zircon-type ZrSiO4, on the r2SCAN structure by LC-ωPBE -> calculated minimum vertical gap between the valence and conduction bands 12.65 eV
alpha-Li3N by LDA -> formation enthalpy -0.56 eV per atom; vs experiment: formation enthalpy -164.8 kJ/mol (hexagonal, 298 K)
monoclinic CrCl3 by RPBE -> local spin moment on Cr 2.72 Bohr magnetons; vs experiment: CrCl3 (R-3): ordered moment 2.86 μB (for Cr, at 5.5 K, by neutron diffraction, on a single crystal)
BaCuB2O5 (C2) by r²SCAN0 -> net spin moment 0.11 μB/atom
Cd4As2Br3 (Pa-3, cubic), on the r2SCAN+rVV10 structure by HSE06 with spin-orbit coupling -> calculated minimum vertical gap between the valence and conduction bands 1.88 eV
Sm2Ti2O5S2 (I4/mmm, tetragonal), on the r2SCAN structure by HISS (remark: 4f levels left out) -> calculated minimum vertical gap between the valence and conduction bands 2.49 eV; vs experiment: band gap 2.13 eV
monoclinic LaPO4 by PBEsol -> calculated minimum vertical gap between the valence and conduction bands 4.85 eV; vs experiment: optical gap 8.0 eV (host exciton creation energy near 10 K)
Li2GeO3 (Cmc2_1, orthorhombic) by revPBE -> elastic stiffness constant C33 118 GPa, elastic stiffness constant C44 49.3 GPa, elastic stiffness constant C66 34.5 GPa
klockmannite CuSe (P63/mmc) by PET-OMATPES (a learned potential that was trained on r²SCAN), at its own relaxed structure and not DFT's -> cell volume per atom 19.8 Å3/atom; vs experiment: volume 19.31 Å³/atom (diffraction)
InBr3 (C2/m) by r²SCAN+rVV10 -> formation enthalpy -1.01 eV per atom; vs experiment: formation enthalpy -428.9 kJ/mol (298.15 K)
cotunnite-type BaH2 by revPBE+D3 -> unit-cell edge length a 6.709 Å, length of lattice vector b 4.128 Å, unit cell dimension c 7.768 Å; vs experiment: a = 6.81, b = 4.168, c = 7.87 Å (powder X-ray diffraction, on the paper's own axes)
Ba2TiGe2O8 (Cmm2, orthorhombic) by HSEsol -> cell volume per atom 15.4 Å3/atom; vs experiment: volume 15.61 Å³/atom (diffraction)